As2SeTe2 in C2/m
functional: PET-OMat-S+D3(BJ) (machine-learned potential)
remark: without LO-TO splitting
top optical phonon: 208 cm⁻¹

Zr2CN in No. 123, +3% uniaxial strain along [001], other dimensions held
functional: MACE-MPA-0 (machine-learned potential)
remark: without LO-TO splitting
top optical phonon: 386 cm⁻¹

In2PAs in P-4m2, at 1 GPa
functional: DFT (PBE)
remark: without LO-TO splitting
top optical phonon: 288 cm⁻¹

rock-salt TiN in No. 225, +2% biaxial strain in the (001) plane, other dimensions held
functional: DFT (PBEsol)
remark: without LO-TO splitting
top optical phonon: 527 cm⁻¹

Mg3Pd in No. 221
functional: PET-OMat-S (machine-learned potential)
remark: without LO-TO splitting
top optical phonon: 305 cm⁻¹

cubic TaKO3, -1% biaxial strain in the (001) plane
functional: PET-OMat-S (machine-learned potential)
remark: without LO-TO splitting
top optical phonon: 541 cm⁻¹
observed: unstrained TaKO3 (cubic perovskite, Pm-3m): highest zone-centre phonon = 838 cm⁻¹ (295 K, infrared reflectance)

IrCoAl4 in P4/mmm
functional: MACE-MPA-0 (machine-learned potential)
remark: without LO-TO splitting
top optical phonon: 365 cm⁻¹

PbSnSb2 in R3m
functional: PBE+D3(BJ)
remark: without LO-TO splitting
top optical phonon: 194 cm⁻¹

SnGe3 in No. 164
functional: GFN1-xTB (tight binding)
remark: without LO-TO splitting
top optical phonon: 246 cm⁻¹

Sn4CsAs3 in No. 123
functional: PET-MAD-S 1.6 (machine-learned potential)
remark: doubtful: it relaxed to a cell whose proportions differ from the given one's by over 8%; without LO-TO splitting
top optical phonon: 166 cm⁻¹

rock-salt ScS in No. 225, +1% biaxial strain in the (001) plane
functional: DFT (PBEsol)
remark: without LO-TO splitting
top optical phonon: 332 cm⁻¹

GeSi3 in No. 31, +3% biaxial strain in the (010) plane, other dimensions held
functional: DFT (PBEsol)
remark: without LO-TO splitting
top optical phonon: 464 cm⁻¹
observed: Si0.75Ge0.25 (diamond-type random alloy, Fd-3m): highest zone-centre phonon = 502 cm⁻¹ (film, 300 K, Raman scattering)

L10 CuNi in P4/mmm
functional: MEAM (force field)
remark: without LO-TO splitting
top optical phonon: 276 cm⁻¹

SnZnN2 in No. 14
functional: DFT (LDA)
remark: without LO-TO splitting
top optical phonon: 685 cm⁻¹

B2NP in No. 115
functional: PET-OMAD-S (machine-learned potential)
remark: without LO-TO splitting
top optical phonon: 906 cm⁻¹

MgZnSe2 in P3m1, +1% uniaxial strain along [1-100], other dimensions held
functional: MACE-MPA-0 (machine-learned potential)
remark: without LO-TO splitting
top optical phonon: 269 cm⁻¹

ZnCdTe2 in No. 156, +1.5% uniaxial strain along [11-20]
functional: PET-MAD-S 1.6 (machine-learned potential)
remark: without LO-TO splitting
top optical phonon: 174 cm⁻¹

NbTaK2O6 in No. 99
functional: DFT (PBEsol)
remark: without LO-TO splitting
top optical phonon: 868 cm⁻¹

WO3 in No. 221
functional: DFT (PBEsol)
remark: without LO-TO splitting
top optical phonon: 579 cm⁻¹

TaNaS3 in No. 161
functional: DFT (r2SCAN)
remark: without LO-TO splitting
top optical phonon: 476 cm⁻¹

Ba2PCl in No. 166, -1.5% biaxial strain in the (10-10) plane
functional: DFT (PBEsol)
remark: without LO-TO splitting
top optical phonon: 223 cm⁻¹

PbSe, sheet, +2% biaxial strain in its plane
functional: MACE-MPA-0 (machine-learned potential)
remark: without LO-TO splitting
top optical phonon: 168 cm⁻¹

vacancy-ordered double perovskite SnCs2Cl6, +1% biaxial strain in the (001) plane
functional: DFT (PBE)
remark: without LO-TO splitting
top optical phonon: 282 cm⁻¹
observed: unstrained SnCs2Cl6 (vacancy-ordered double perovskite, Fm-3m): highest zone-centre phonon = 308 cm⁻¹ (powder, Raman spectroscopy)

TaPb2YO6 in No. 38, +3% uniaxial strain along [010]
functional: DFT (PBE)
remark: without LO-TO splitting
top optical phonon: 776 cm⁻¹

cubic AlLaO3, -3% uniaxial strain along [111]
functional: SevenNet-l3i5 (machine-learned potential)
remark: without LO-TO splitting
top optical phonon: 659 cm⁻¹

Al2ZnO4 spinel in No. 227
functional: DFT (PBEsol)
remark: without LO-TO splitting
top optical phonon: 755 cm⁻¹
observed: highest zone-centre phonon = 758 cm⁻¹ (single crystal, Raman)

SiS2 in No. 137
functional: PBE+D3(BJ)
remark: without LO-TO splitting
top optical phonon: 642 cm⁻¹
observed: SiS2 (bulk chain structure of edge-sharing tetrahedra, Ibam): highest zone-centre phonon = 630 cm⁻¹ (Raman)

CuScTe2 in No. 156
functional: PET-OMat-S+D3(BJ) (machine-learned potential)
remark: without LO-TO splitting
top optical phonon: 236 cm⁻¹

InBN2 in No. 156, on the lattice of GaBN2
functional: DFT (PBEsol)
remark: without LO-TO splitting
top optical phonon: 1395 cm⁻¹

In3Lu in No. 221
functional: revPBE
remark: without LO-TO splitting
top optical phonon: 131 cm⁻¹

sphalerite-type CdTe, +1.6% uniaxial strain along [001]
functional: Stillinger-Weber (force field)
remark: without LO-TO splitting
top optical phonon: 169 cm⁻¹
observed: unstrained CdTe (F-43m): highest zone-centre phonon = 141 cm⁻¹ (Raman scattering)

Ga5PAs3Sb in No. 160
functional: GFN1-xTB (tight binding)
remark: without LO-TO splitting
top optical phonon: 297 cm⁻¹